Benchmark for SrCO3 (Pnma)

Density
- calculated, PBE: 3.285 g/cm³
- lab: 3.7 g/cm³ (strontianite)
- lab: 3.785 g/cm³ (strontianite, X-ray density from cell)
- lab: 3.736 g/cm³ (strontianite, 298 K)

Volume
- calculated, PET-OMAD-S (machine-learned potential): 14.14 Å³/atom
- calculated, PBE: 14.87 Å³/atom
- calculated, SevenNet-l3i5 (machine-learned potential): 14.94 Å³/atom
- lab: 12.76 Å³/atom (diffraction)
- lab: 12.95 Å³/atom (diffraction)

Formation energy
- calculated, PBE: -2.289 eV/atom
- calculated, SevenNet-l3i5 (machine-learned potential): -2.278 eV/atom
- lab: -1220.1 kJ/mol, or -2.5291 eV/atom (formation enthalpy, 298 K)
- lab: -1235 kJ/mol, or -2.56 eV/atom (formation enthalpy)